| Formula | Space group | System | Theory | Volume [Å³/atom] | measured |
|---|---|---|---|---|---|
| Pb<sub>2</sub>AlNbO<sub>6</sub> | P4/mmm, tetragonal | +1% (001) biaxial strain | DFT-PBEsol | 12.3 | - |
| Mo2Ir | Fm-3m | - | MACE-MPA-0 (machine-learned potential) | 17.9 | - |
| ZrSiO<sub>4</sub> | P6<sub>3</sub>mc, hexagonal | - | DFT-PBEsol | 23.4 | ZrSiO4 (I41/amd): volume 10.90 Å³/atom (diffraction) |
| ordered Mg<sub>0.2</sub>Cd<sub>0.8</sub>Ag | P4/mmm, tetragonal | -3% (110) biaxial strain | DFT-r2SCAN | 17.9 | - |
| wurtzite CuCl | P63mc | +1.5% biaxial strain in the (0001) plane | DFT-PBEsol | 18.8 | unstrained CuCl (P63mc): volume 21.25 Å³/atom (diffraction) |
| cubic BaZrO<sub>3</sub> | Pm-3m, cubic | +1.5% (001) biaxial strain | rigid-ion Morse (force field) | 15.1 | unstrained BaZrO3 (Pm-3m): volume 14.73 Å³/atom (diffraction) |
| wurtzite GaAs | P6<sub>3</sub>mc, hexagonal | -2% (10-10) biaxial strain | PBEsol+D3 | 22.2 | unstrained GaAs (F-43m): volume 22.59 Å³/atom (diffraction) |
| ordered Ge<sub>0.75</sub>Si<sub>0.25</sub> | C2/m, monoclinic | - | GFN1-xTB (tight binding) | 23.7 | - |
| FeS | P4/nmm | - | rev-vdW-DF2 | 15.9 | volume 17.03 Å³/atom (298 K, diffraction) |
| GeAl | Cmmm | - | DFT-PBEsol | 17.4 | - |
| PbS<sub>2</sub> | P4<sub>2</sub>/nmc, tetragonal | - | PBE+D3(BJ) | 25.8 | - |
| defect chalcopyrite ZnGa2S4 | I-4 | - | PET-OMAD-S (machine-learned potential) | 20.4 | - |